{"formula": "UPSe", "sg": "P4/nmm", "case": "+2.4% uniaxial strain along [001]", "expt.": "unstrained UPSe (P4/nmm): a = 3.951, c = 8.185 Å (X-ray powder diffraction)", "xc": "PBEsol", "cell length a [Å]": 3.800, "c lattice constant [Å]": 8.287, "density [g/cm3]": 9.655, "⟨dNN⟩ [Å]": 2.788, "shortest bond length from U to its first coordination sphere [Å]": 2.838, "longest U–X distance (X = first-shell neighbor) [Å]": 3.121}
{"formula": "Cd₇STe₆", "sg": "R3m", "xc": "HSE06", "cell length a [Å]": 4.573, "c lattice constant [Å]": 78.48, "density [g/cm3]": 5.555, "⟨dNN⟩ [Å]": 2.775, "shortest bond length from S to its first coordination sphere [Å]": 2.553, "longest S–X distance (X = first-shell neighbor) [Å]": 2.712}
{"formula": "C₂H₆N₁₀O₂", "sg": "P1̄", "expt.": "a = 4.75, b = 5.893, c = 6.704 Å (single crystal, 153.15 K, single-crystal X-ray diffraction, on the paper's own axes)", "xc": "HSE06+D3", "cell length a [Å]": 4.711, "length of lattice vector b [Å]": 6.027, "c lattice constant [Å]": 6.803, "density [g/cm3]": 1.855, "⟨dNN⟩ [Å]": 1.208}
{"formula": "tetragonal AGS", "case": "biaxially strained by +1.6% in the (110) plane", "expt.": "unstrained AgGaS2 (chalcopyrite, I-42d): a = 5.753, c = 10.28 Å, density 4.72 g/cm³ (X-ray)", "xc": "HSE06", "cell length a [Å]": 5.772, "c lattice constant [Å]": 10.62, "density [g/cm3]": 4.540, "⟨dNN⟩ [Å]": 2.365, "shortest bond length from S to its first coordination sphere [Å]": 2.296, "longest S–X distance (X = first-shell neighbor) [Å]": 2.597}
{"formula": "MgCd₃Zn₂S₆", "sg": "P3m1", "case": "biaxially strained by -1% in the (112̄0) plane", "xc": "HSE06", "cell length a [Å]": 4.005, "c lattice constant [Å]": 19.62, "density [g/cm3]": 4.129, "⟨dNN⟩ [Å]": 2.431, "shortest bond length from Cd to its first coordination sphere [Å]": 2.505, "longest Cd–X distance (X = first-shell neighbor) [Å]": 2.537}
{"formula": "KPrS2", "sg": "R-3m", "expt.": "a = 4.192, c = 21.892 Å", "xc": "PBEsol", "cell length a [Å]": 4.124, "c lattice constant [Å]": 21.73, "density [g/cm3]": 3.799, "⟨dNN⟩ [Å]": 2.906}
{"formula": "orthorhombic beryllium silicon nitride", "expt.": "a = 4.977, b = 5.747, c = 4.674 Å (diffraction, on the paper's own axes), density 3.24 g/cm³ (298 K, X-ray)", "xc": "PBEsol", "cell length a [Å]": 4.976, "length of lattice vector b [Å]": 5.744, "c lattice constant [Å]": 4.676, "density [g/cm3]": 3.236, "⟨dNN⟩ [Å]": 1.746, "shortest bond length from N to its first coordination sphere [Å]": 1.741}
{"formula": "IrGa₂O₆", "sg": "Pnnm", "case": "-1% strain applied along the [100] axis", "xc": "r²SCAN", "cell length a [Å]": 4.456, "length of lattice vector b [Å]": 5.171, "c lattice constant [Å]": 8.382, "density [g/cm3]": 7.354, "⟨dNN⟩ [Å]": 1.933, "shortest bond length from Ir to its first coordination sphere [Å]": 1.925}
{"formula": "V₅Ir", "sg": "Cmmm", "case": "P = 6 GPa", "xc": "r²SCAN", "cell length a [Å]": 4.266, "length of lattice vector b [Å]": 12.43, "c lattice constant [Å]": 2.934, "density [g/cm3]": 9.538, "⟨dNN⟩ [Å]": 2.522, "shortest bond length from Ir to its first coordination sphere [Å]": 2.582}
{"formula": "Hf4SnS4Se6", "sg": "P3m1", "xc": "r²SCAN+rVV10", "cell length a [Å]": 3.714, "c lattice constant [Å]": 30.48, "density [g/cm3]": 6.543, "⟨dNN⟩ [Å]": 2.615, "shortest bond length from Hf to its first coordination sphere [Å]": 2.545, "longest Hf–X distance (X = first-shell neighbor) [Å]": 2.671}
{"formula": "Nb6CuAsP", "sg": "P-6", "case": "+1.2% biaxial strain in the (0001) plane", "xc": "r²SCAN", "cell length a [Å]": 7.082, "c lattice constant [Å]": 3.454, "density [g/cm3]": 8.046, "⟨dNN⟩ [Å]": 2.568, "shortest bond length from Cu to its first coordination sphere [Å]": 2.528, "longest Cu–X distance (X = first-shell neighbor) [Å]": 2.528}
{"formula": "Gd₂C (digadolinium carbide)", "sg": "R3̄m", "case": "-1% strain applied along the [0001] axis", "xc": "PBEsol", "cell length a [Å]": 3.593, "c lattice constant [Å]": 18.10, "density [g/cm3]": 8.035, "⟨dNN⟩ [Å]": 2.468, "shortest bond length from C to its first coordination sphere [Å]": 2.468, "longest C–X distance (X = first-shell neighbor) [Å]": 2.468}